First-principles data

Formula; Space group; System; Method; Remark; Result; experimental value
Na2CrO4 (sodium chromate(VI)); Cmcm, orthorhombic; -; PBEsol; -; average volume per atom 13.7 Å3/atom; volume = 13.84 Å³/atom (diffraction)
TiTaO4; Cmmm, orthorhombic; -; PBE; -; "mass density 7.071 g cm⁻³; mean nearest-neighbor separation 2.018 Å; a 6.678 Å; lattice parameter b 6.814 Å; c-axis length 3.022 Å; closest interatomic contact involving titanium 2.012 Å"; -
InGaS2; -; sheet; PBEsol; doubtful; EA 4.20 eV; -
Hf2TiS6; C2/m, monoclinic; -; HSE03; -; calculated band gap 0.99 eV; -
Sn3Si7; R3m; +3% uniaxial strain along [11-20]; PET-OMAD-S (machine-learned potential); -; "strain energy Es 5.363 meV per atom; uniaxial tensile stress (negative in compression) 2.410 GPa"; -
IrCu2Al; P4/mmm, tetragonal; -; MACE-MPA-0 (machine-learned potential); -; formation energy from the elements -0.07 eV atom⁻¹; -
A15 Cr3Ge; -; ε_biax = +2% in the (001) plane; r2SCAN; -; DOS near EF (about ±0.2 eV) 0.777 states/eV per atom; -
Y3NiAlS7; P63, hexagonal; (0001) plane strained biaxially by +2%, remaining dimensions unchanged; PBE; "not the ground state; doubtful"; net magnetization 0.02 Bohr magnetons per atom; -
berlinite (AlPO4); P3121; at 15 GPa; PBEsol; -; directional harmonic mean hole mass ⟨1/mh*⟩⁻¹ 3.078 mₑ; -
BiMnPbO5; C2/m, monoclinic; -; PBE+U; -; maximum site-projected spin moment 1.980 μ_B; -
ZrNb2MoN4; Cm, monoclinic; -; LAK; -; DOS near EF (about ±0.2 eV) 0.233 states/eV per atom; -
Cu2GaAlS4; I-4, tetragonal; -; vdW-DF2; -; average volume per atom 20.7 Å3/atom; -
CoNi2GeSi2; Pm, monoclinic; (001) plane strained biaxially by +3%, remaining dimensions unchanged; PET-OMat-S (machine-learned potential); -; "strain energy Es 23.88 meV per atom; mean in-plane normal stress in the tension-positive convention 9.800 GPa"; -
y-YPS; -; -; PBEsol; -; "mass density 4.099 g cm⁻³; mean nearest-neighbor separation 1.731 Å; a 5.036 Å; lattice parameter b 8.033 Å; c-axis length 7.331 Å; interaxial angle β in the conventional cell 109.1 °"; "a = 5.036, b = 8.065, c = 7.327 Å (single crystal, single-crystal X-ray diffraction, on the paper's own axes); Y2Si2O7 (phase not stated): density = 4.06 g/cm³"
α-anhydrous cadmium sulfate; -; -3% [001] uniaxial strain; PBE; -; "a 6.668 Å; lattice parameter b 4.860 Å; c-axis length 4.740 Å; mass density 4.506 g cm⁻³; mean nearest-neighbor separation 1.621 Å; shortest bond length from O to its first coordination sphere 1.484 Å"; "CdSO4 (Pmn21): a = 6.558, b = 4.698, c = 4.719 Å (diffraction, on the paper's own axes); unstrained CdSO4 (Pmn21): density = 4.691 g/cm³ (293 K)"
CoNi3Si8; Cmmm, orthorhombic; +2% [001] uniaxial strain; GFN1-xTB (tight binding); -; average volume per atom 14.6 Å3/atom; -
InVP2Cl2; Pm, monoclinic; -; r²SCAN+rVV10; -; net magnetization 0.33 Bohr magnetons per atom; -
SnCO4; I-4, tetragonal; ε_biax = +2.4% in the (001) plane; PBE; -; total (electronic + ionic) dielectric constant 7.8; -
fluorite-type magnesium difluoride; Fm-3m, cubic; -; HSE06@PBE; -; calculated smallest direct gap 9.266 eV; MgF2 (P42/mnm): band gap = 12.2 eV
Ti3Mn3InSb; Amm2, orthorhombic; ε_biax = +0.8% in the (001) plane; optB88-vdW; doubtful; "DOS near EF (about ±0.2 eV) 0.868 states/eV per atom; degree of spin polarisation around EF -16.89 %; maximum site-projected spin moment 2.412 μ_B"; -
cubic gallium monophosphide; -; -; GFN1-xTB (tight binding); -; average volume per atom 22.5 Å3/atom; volume = 20.24 Å³/atom (diffraction)
TlPbI3 (thallium lead triiodide); Pm-3m, cubic; -; PET-MAD-S 1.6 (machine-learned potential); -; average volume per atom 49.1 Å3/atom; TlPbI3 (Cmcm): volume = 40.81 Å³/atom (diffraction)
SnSi4C; Cm; -1.5% biaxial strain in the (010) plane; PBEsol; -; calculated band gap 0.00 eV; -
NaLiO2; P3m1, trigonal; -; r2SCAN; -; average volume per atom 10.3 Å3/atom; -
Al6ScInN8; R-3m, rhombohedral; ε_biax = +1% in the (0001) plane; PET-OMAD-S+D3(BJ) (machine-learned potential); -; average volume per atom 9.1 Å3/atom; -
Mg2HfGeO6; R3, rhombohedral; ε_biax = +1.5% in the (0001) plane; PBE; -; strain component in the direction normal to (0001) -0.961 %; -
WVO4; P21/c; -; PBE; -; net magnetization 0.38 Bohr magnetons per atom; -
Sr2TiSnO6; P4/mmm, tetragonal; under 4 GPa; PBEsol; -; calculated smallest direct gap 3.151 eV; -
Ga2AlP2Sb; P3m1, trigonal; -; PBEsol; -; formation energy from the elements -0.28 eV atom⁻¹; -
Ti4PdPt3Sn4; P-43m, cubic; -; PBEsol; -; directional harmonic mean hole mass ⟨1/mh*⟩⁻¹ 0.778 mₑ; -
V2SSe2; P-3m1, trigonal; -; RPBE; doubtful: it includes the strain energy of another functional's geometry; formation energy from the elements -0.43 eV atom⁻¹; -
TiSnSe4; -; sheet, +1.5% biaxial strain in its plane; PBEsol; -; calculated band gap 0.00 eV; -